formula	space group	system	functional	remark	result	expt.
Cu4ZnCdO8 (copper zinc cadmium oxide)	F-43m	-	SevenNet-l3i5 (machine-learned potential)	-	E_form -0.6 eV atom⁻¹	-
ErNiO2 (erbium nickel oxide)	R-3m	-	PBEsol	not the ground state; doubtful	D(E) averaged from about 0.2 eV below to about 0.2 eV above E_F 2.932 states/eV per atom; spin polarisation in the vicinity of the Fermi level -16.23 %	-
intermetallic MgTi3Co4	R-3m	-	LDA	doubtful: it includes the strain energy of another functional's geometry	E_form -0.4 eV atom⁻¹	-
PtS2	Pnnm	on the lattice of NiS2	PBEsol	-	theoretical E_g 0.0 eV	unstrained PtS2 (P-3m1): band gap = 0.7 eV (powder, quoted from Hulliger)
C8H26Al2N4	P-1	+2% biaxial strain in the (001) plane, other dimensions held	rVV10	-	theoretical minimum vertical band gap 3.564 eV	-
Ru2BiO6	P-31m	+3% biaxial strain in the (0001) plane	PBEsol	-	R at 589 nm 24.04 %; RI at 589 nm 2.647; RI at 193 nm 2.082; k at 193 nm 1.610	-
Cs2UI6 (cesium uranium iodide)	P-3m1	-	PBEsol+U	-	net spin moment 0.2 μB/atom	-
Cr2MoVN4	P-6m2	P-6m2 order with 18% unlike pairs	HSE06	-	D(E) averaged from about 0.4 eV below to about 0.4 eV above E_F 0.326 states/eV per atom	-
CsKTi2O12I2	C2	+1.6% (001) biaxial strain	GW (G0W0@PBE)	-	theoretical E_g 4.3 eV	-
intermetallic Au3Ag6In2	C2/m	-	r2SCAN	-	theoretical E_g 0.0 eV	-
intermetallic SrAg4Zn	P-6m2	+1% (0001) biaxial strain	rMS-RPBEl	doubtful	D(E) averaged from about 0.2 eV below to about 0.2 eV above E_F 0.440 states/eV per atom	-
HgCd3Se3Te	P3m1	-	WC	-	theoretical E_g 0.0 eV	-